Computed values

When orthorhombic In₄S₄TeSe (space group Imm2, no. 44) is calculated with GGA-PBEsol, the volume is 30.8 Å³/atom.

We ran r²SCAN+D3(BJ)-ATM on tetragonal BiOBr and found that its volume is 21.2 Å³/atom. As measured, it has a volume of 20.64 Å³/atom (diffraction).